Ta3In (P63/mmc)
functional: AM05
electronic density of states near the Fermi level (within about 0.2 eV): 1.342 states/eV per atom

HfV3Ga2C2 (P3m1)
functional: PET-OMat-S (machine-learned potential)
lowest zone-centre optic mode frequency (negative when imaginary): 81.91 cm^-1

ZrSn3Se8 (P2/m), on the lattice of VSn3Se8
functional: HSE06+D3(BJ)
remark: doubtful: it relaxed to a cell whose proportions differ from the given one's by over 8%
calculated VBM–CBM gap: 0.00 eV

ZrPtGe2 (P4/nmm)
functional: DFT-HSE06
electronic density of states near the Fermi level (within about 0.2 eV): 0.409 states/eV per atom

beta-beryllium oxide, +1% uniaxial strain along [110]
functional: DFT (LDA)
lowest zone-centre optic mode frequency (negative when imaginary): 183.7 cm^-1

Ca3GeO5 (P-43m)
functional: DFT-r2SCAN
remark: without LO-TO splitting
highest-frequency Γ mode without LO–TO splitting: 789 cm^-1

HgZn7Se8 (P3m1)
functional: PET-MAD-S 1.6 (machine-learned potential)
single-crystal elastic constant C44: 23.16 GPa
VRH Poisson's ratio: 0.302
isotropic aggregate V_P: 4.055 km s⁻¹
transverse acoustic velocity v_T in polycrystalline form: 2.160 km s⁻¹
Debye temperature derived from elastic moduli: 250.7 K

ScGa2AlN4 (P3m1), -3% biaxial strain in the (0001) plane
functional: PBEsol on HSE06 bands + spin-orbit coupling
isotropically averaged electron mobility μ_e at 300 K: 33.97 cm² V⁻¹ s⁻¹
mean electron mobility in the plane of strain at 300 K: 50.81 cm² V⁻¹ s⁻¹
300 K electron mobility, perpendicular to the plane of strain: 0.288 cm² V⁻¹ s⁻¹
hole mobility μ_h at 300 K (averaged over directions): 27.98 cm² V⁻¹ s⁻¹
⟨μ_h⟩ in the strained plane (300 K): 41.94 cm² V⁻¹ s⁻¹
μ_h,⊥ (⊥ to strained plane, T = 300 K): 0.047 cm² V⁻¹ s⁻¹

TiWZn4 (P4/mmm)
functional: DFT-PBEsol
remark: without LO-TO splitting
highest-frequency Γ mode without LO–TO splitting: 242 cm^-1

Ca4ZnCuO6 (C2/m)
functional: DFT-PBEsol
Debye temperature derived from elastic moduli: 542.1 K

Sc3Al2GaN6 (P3m1)
functional: DFT-r2SCAN
ρ_calc: 3.785 g/cm3
nearest-neighbor distance averaged over all atoms: 1.955 Å
lattice constant a: 3.337 Å
unit-cell parameter c: 15.59 Å
average distance from the Al site to its 4 nearest neighbors: 1.960 Å

calcium magnesium silicide (F-43m)
functional: DFT-PBEsol
heat of formation: -0.36 eV per atom

TaTi3C2N2 (P3m1)
functional: PET-OMAD-S (machine-learned potential)
Hill-averaged shear modulus G_H: 153.5 GPa
Young's modulus (Voigt–Reuss–Hill average): 384.8 GPa
single-crystal elastic constant C11: 450.2 GPa
single-crystal elastic constant C12: 106.5 GPa
single-crystal elastic constant C13: 172.0 GPa
single-crystal elastic constant C33: 578.3 GPa

K3BrCl2F6 (C2/m)
functional: DFT-PBEsol
mean atomic volume: 23.3 Å³ per atom

PtGe2 (Pnnm)
functional: PET-OMAD-S (machine-learned potential)
mean atomic volume: 17.4 Å³ per atom
experiment: volume 17.39 Å³/atom (diffraction)

tin sesquiselenide (C2/m)
functional: BEEF-vdW
mean atomic volume: 28.5 Å³ per atom

MoSi4C5 (P3m1)
functional: DFT (LDA)
mean atomic volume: 10.6 Å³ per atom

NaAlS2 (C2), on the lattice of NaAlSe2
functional: DFT-PBEsol
lowest zone-centre optic mode frequency (negative when imaginary): 67.71 cm^-1
average electronic part of the relative permittivity: 2.553
polarization-averaged long-wavelength refractive index: 1.598

Co3Si (Pm-3m), +1.5% biaxial strain in the (111) plane, other dimensions held
functional: DFT-r2SCAN
remark: doubtful: the run may have ended in a false, metastable or unconverged electronic or spin state
electronic density of states near the Fermi level (within about 0.2 eV): 1.004 states/eV per atom
Fermi-surface average of v_F: 2.602 10⁵ m/s
spin polarization around the Fermi energy: -41.46 %
largest local spin magnetic moment μ_spin: 1.483 μ_B
strain energy: 48.07 meV/atom
average of the two in-plane principal stresses (tension taken as positive): 6.892 GPa

SrHfP2O8 (P-3m1)
functional: HSE06+BSE
binding energy of the lowest Q = 0 exciton: 0.916 eV
index of refraction n at a wavelength of 589 nm accounting for electron-hole attraction: 1.805

Ga2AlP2As (I-4m2), -1.5% biaxial strain in the (001) plane
functional: DFT-r2SCAN
strain energy: 4.475 meV/atom
average of the two in-plane principal stresses (tension taken as positive): -2.219 GPa

LaPtAs (I4_1md)
functional: SevenNet-0 (machine-learned potential)
Hill-averaged shear modulus G_H: 21.23 GPa
Young's modulus (Voigt–Reuss–Hill average): 59.73 GPa
single-crystal elastic constant C11: 129.1 GPa
single-crystal elastic constant C12: 83.33 GPa
single-crystal elastic constant C13: 97.16 GPa
single-crystal elastic constant C33: 160.6 GPa

Be4Se3O (P-43m)
functional: GFN1-xTB (tight binding)
mean atomic volume: 14.8 Å³ per atom

Pb3SnSe4 (R-3m), -1% biaxial strain in the (0001) plane
functional: HISS
mean atomic volume: 28.3 Å³ per atom